DFT results

When the La-In-Bi compound LaInBi2 [P6/mmm, no. 191] is calculated with DFT (r2SCAN), the formation energy from the elements is -0.66 eV atom⁻¹. When C9H8BrNO [P-1] (at 4 GPa) is calculated with r2SCAN+D3(BJ), the lattice parameter along the a axis is 7.004 Å, the cell length b is 7.115 Å, the c is 8.671 Å, the density ρ is 2.208 g/cm³, the mean NN distance is 1.178 Å and the shortest C–neighbor distance in the first coordination shell is 1.077 Å. As measured, C9H8BrNO (P-1) has a = 7.471, b = 7.526, c = 9.411 Å (298 K, X-ray diffraction, on the paper's own axes). When BaSrGa2H10 [Imm2] is calculated with SevenNet-l3i5 (machine-learned potential), the wavenumber of the lowest-lying optical phonon at the Brillouin zone centre (negative if imaginary) is -201.7 cm^-1. When NiCO5 [P1] (spins parallel) is calculated with hybrid DFT (HSE06), the maximum spin magnetic moment on a single atom is 1.616 μ_B. We ran DFT (PBEsol) on EuNi [Cmcm] and found that its avg. Fermi velocity vF is 0.443 10⁵ m/s, its near-EF spin polarization is 93.17 % and its maximum spin magnetic moment on a single atom is 6.543 μ_B. We ran MVS on HgMn3Se3Te [P3m1, no. 156] (FM ordering) and found that its magnetic moment is 1.87 Bohr magnetons per atom. We ran DFT (PBEsol) on the Hf-Ti-Ir-Cu compound Hf2Ti2IrCu [P4/mmm, no. 123] ((001) in-plane biaxial strain of -3.6%, no out-of-plane cell relaxation) and found that its DOS within ~0.2 eV of EF is 0.465 states/eV per atom, its strain energy is 54.64 meV per atom and its average in-plane stress (tensile positive) is -15.20 GPa. We ran DFT (r2SCAN) on Y2ScAlO6 (yttrium scandium aluminum oxide) [C2/m, no. 12] and found that its electron effective mass m* is 0.98 m_e. We ran DFT (r2SCAN) on Sn2Si5C [P3m1, no. 156] and found that its lattice parameter along the a axis is 3.854 Å, its c is 12.98 Å, its density ρ is 3.877 g/cm³ and its mean NN distance is 2.266 Å. When ordered Fe3Ga0.5In0.5 [P4/mmm, no. 123] is calculated with DFT (r2SCAN), the formation energy from the elements is 0.02 eV atom⁻¹. We ran PET-MAD-S 1.6 (machine-learned potential) on Rb2LiNF6 [Fm-3m, no. 225] and found that its mean atomic volume is 13.0 Å3/atom. When ordered CdS0.75Te0.25 [Cmmm, no. 65] is calculated with DFT (r2SCAN), the formation energy from the elements is -0.58 eV atom⁻¹. We ran hybrid DFT (HSE06) on HfTiVTa2C5 [Pm] (+1.6% biaxial strain in the (001) plane) and found that its DOS within ~0.4 eV of EF is 0.237 states/eV per atom, its strain energy is 10.32 meV per atom and its average in-plane stress (tensile positive) is 9.356 GPa. We ran WC on BaPdSiGe2 [I4mm, no. 107] ((001) in-plane biaxial strain of +2.25%, no out-of-plane cell relaxation) and found that its DOS within ~0.2 eV of EF is 0.398 states/eV per atom. We ran DFT (r2SCAN) on ZrTa3C3Si [R3m] and found that its formation energy from the elements is -0.67 eV atom⁻¹. We ran DFT (LDA) on Hg2PoTe [P4/mmm, no. 123] (under uniaxial strain of +3% in the [110] direction, other dimensions fixed) and found that its DOS within ~0.2 eV of EF is 0.583 states/eV per atom, its avg. Fermi velocity vF is 7.499 10⁵ m/s and its uniaxial stress σ (positive in tension) is 3.364 GPa.